Computed values

formula  space group  case  method  remark  result  measured
rhombohedral AlF₃  -  external pressure of 10 GPa  DFT-LDA  -  calculated minimum direct band gap 8.839 eV  AlF3 (R-3c) at ambient pressure: band gap = 11.0 eV (approximate value)
B2NP  Cm  -1.5% uniaxial strain along [010]  GFN1-xTB (tight binding)  -  E_strained − E_unstrained 3.344 meV/atom; uniaxial stress (+ tensile, − compressive) -7.541 GPa  -
Hf₂ZrTaN₄  I-4m2  -  DFT (PBEsol)  without LO-TO splitting  highest phonon wavenumber at q = 0 (without LO–TO splitting) 572 1/cm  -
Ir  -  +3% equibiaxial strain in (001), other strain components zero  WC  -  density of states N(E) averaged over approximately E_F ± 0.2 eV 1.000 states/eV per atom; average v_F 7.322 10⁵ m/s; orientationally averaged unscreened plasma frequency 10.15 eV; basal-plane Drude plasma energy ħω_p 10.22 eV; intraband plasma frequency ω_p (E ∥ c) 10.03 eV; ρ × λ (directional average) 3.801 10⁻¹⁶ Ω m²  Ir (Fm-3m): product of resistivity and mean free path = 3.8 10⁻¹⁶ Ω m² (film, 295 K, by Fuchs' model, Fuchs-Sondheimer fit of resistivity against thickness)